Simulation summary

According to r²SCAN, matlockite-type BaFI has a calculated minimum direct band gap of 4.511 eV. At the r²SCAN level, Zr3TiN4 (space group Cmmm) shows a D(E) averaged from about 0.2 eV below to about 0.2 eV above EF of 0.390 states/eV per atom. At the r²SCAN level, L11 PtCu (space group R-3m) (at 5 GPa) shows a mean carrier speed at the Fermi energy of 8.165 10⁵ m/s, an intraband plasma frequency ωp (isotropic average) of 7.301 eV, an unscreened plasma energy in the basal plane of 8.174 eV, a (ρλ)_avg over directions of 8.055 10⁻¹⁶ Ω m², a bulk resistivity × MFP, basal plane of 6.527 10⁻¹⁶ Ω m² and a ρλ along the c-axis of 15.14 10⁻¹⁶ Ω m². According to PET-OMat-S (machine-learned potential), hcp Zn has a volume of 15 Å³ per atom. Experiment gives it a volume of 15.21 Å³/atom (diffraction).